Computed values

1. technetium(IV) oxide (TcO2) in I4_1/amd: PBE formation energy from the elements -1.2 eV atom⁻¹ [experiment: TcO2 (P21/c): formation enthalpy = -103.7 kcal/mol (298 K)]
2. WAsBr, freestanding sheet: BLYP (remark: without LO-TO splitting) maximum zone-center phonon frequency (no LO-TO splitting) 248 1/cm
3. AlScYN3 in Amm2, under 4 GPa: r2SCAN unit-cell parameter a 4.502 Å, b-axis length 4.536 Å, lattice parameter c 13.82 Å, density ρ 4.774 g/cm3, mean nearest-neighbour distance 2.122 Å, shortest Al–neighbor distance in the first coordination shell 1.904 Å
4. sulphotsumoite (Bi3Te2S), -2.4% equibiaxial strain in (0001): PBE+D3(BJ) frequency of the lowest Γ-point optical mode (negative values denote imaginary frequencies) 18.74 1/cm
5. lutetium orthotantalate (LuTaO4) in P2_1: PW91 frequency of the lowest Γ-point optical mode (negative values denote imaginary frequencies) 107.3 1/cm
6. hafnium zirconate (HfZrO4) in P-4m2, -1.5% equibiaxial strain in (001): PBE energy relative to the unstrained structure 9.031 meV/atom, mean in-plane stress (negative in compression) -8.847 GPa
7. V2BiLaO8 in I-4m2: PBE formation energy from the elements -2.4 eV atom⁻¹
8. NiCo2Pt3 in Cmmm: PET-OMat-S (machine-learned potential) Hill-averaged shear modulus GH 95.85 GPa, Young's modulus (Voigt–Reuss–Hill average) 243.4 GPa
9. HgSbSe2 in R-3m: PBE formation energy from the elements -0.1 eV atom⁻¹
10. InF3 in Pm-3m: PBE (remark: without LO-TO splitting) maximum zone-center phonon frequency (no LO-TO splitting) 516 1/cm
11. CoIrRu2 in P3m1, +2% equibiaxial strain in (0001): PBE net spin moment 0.4 μ_B/atom
12. WMoSe3Te in P3m1: rev-vdW-DF2 unit-cell parameter a 3.359 Å, lattice parameter c 26.64 Å, density ρ 8.220 g/cm3, mean nearest-neighbour distance 2.579 Å, shortest W–neighbor distance in the first coordination shell 2.550 Å, longest center-to-vertex distance in the W coordination polyhedron 2.718 Å
13. Cd2GeSiO6 in R3, +1.6% [0001] uniaxial strain: PBEsol (remark: without LO-TO splitting) maximum zone-center phonon frequency (no LO-TO splitting) 709 1/cm
14. FeBi2ScO6 in R3, +2% equibiaxial strain in (0001): LAK highest spin moment of any atom 4.129 μB
15. LuAlO3 in P3m1: PBE cell volume per atom 12 Å3/atom
16. PtIrSi2 in P2_1/m, -0.75% equibiaxial strain in (100): PET-MAD-S 1.6 (machine-learned potential) cell volume per atom 15 Å3/atom
17. LiC6 in P6/mmm, -1.5% equibiaxial strain in (0001): PBEsol cell volume per atom 8 Å3/atom
18. Pt8GeSi7 in Pm, +1.5% shear strain between [100] and [001]: PBEsol computed Eg 0.0 eV
19. CuRh in P-6m2: PBEsol density of states within about 0.2 eV of the Fermi energy 1.383 states/eV per atom, ⟨vF⟩ 2.678 10⁵ m/s, spin polarisation in the vicinity of the Fermi level -6.81 %, highest spin moment of any atom 0.149 μB
20. Re2S3Se in P-6m2: rev-vdW-DF2 density ρ 8.420 g/cm3, mean nearest-neighbour distance 2.427 Å, unit-cell parameter a 3.170 Å, mean distance d_avg of the 6 nearest atoms from the Re site 2.445 Å
21. zinc monoselenide (ZnSe) in P6_3mc: HSE06+D3(BJ)-ATM computed Eg 2.3 eV [experiment: ZnSe (cubic, F-43m): band gap = 2.67 eV (300 K)]
22. Al2AgCo in P4/mmm: PBE (remark: not the ground state) net spin moment 0.2 μ_B/atom
23. Pb2ZrHfBa4O12 in P4/mmm: PBE density ρ 7.582 g/cm3, mean nearest-neighbour distance 2.291 Å, unit-cell parameter a 6.050 Å, lattice parameter c 8.528 Å, mean distance d_avg of the 5 nearest atoms from the Pb site 2.150 Å
24. LaAl2BiO6 in R32: PBEsol formation energy from the elements -2.8 eV atom⁻¹
25. NbTaN2 in P4/mmm: PET-OMat-S (machine-learned potential) Hill-averaged shear modulus GH 63.63 GPa, Young's modulus (Voigt–Reuss–Hill average) 177.5 GPa, C11 377.4 GPa, C12 331.9 GPa, C13 134.9 GPa, C33 570.6 GPa
26. hafnium(IV) silicate (HfSiO4) in P-4m2, in the HfTiO4 lattice: PBE computed minimum direct energy gap 1.047 eV
27. ReMoTe4 in P-6m2, under 3 GPa: HSEsol highest spin moment of any atom 0.914 μB
28. vanadium(II) selenide (VSe) in Fm-3m, initial structure: rock salt: PW91 (remark: not the ground state) net spin moment 1.3 μ_B/atom
29. Al3In2P5 in Imm2, +1% equibiaxial strain in (100): PBEsol computed minimum direct energy gap 1.130 eV
30. MoWGe2Si2 in P4mm, +0.5% [110] uniaxial strain: PBE unit-cell parameter a 3.289 Å, lattice parameter c 8.079 Å, density ρ 9.144 g/cm3, mean nearest-neighbour distance 2.643 Å, shortest Si–neighbor distance in the first coordination shell 2.630 Å, longest center-to-vertex distance in the Si coordination polyhedron 2.766 Å
31. GaP in P63mc, on the lattice of GaAs: PBE computed minimum direct energy gap 0.575 eV [experiment: GaP (P63mc): band gap = 2.19 eV (nanostructure, film, 10 K, photoluminescence excitation)]
32. AuPt in P4/mmm, -1% equibiaxial strain in (110): PBEsol ε⊥ (normal to the (110) plane) 1.635 %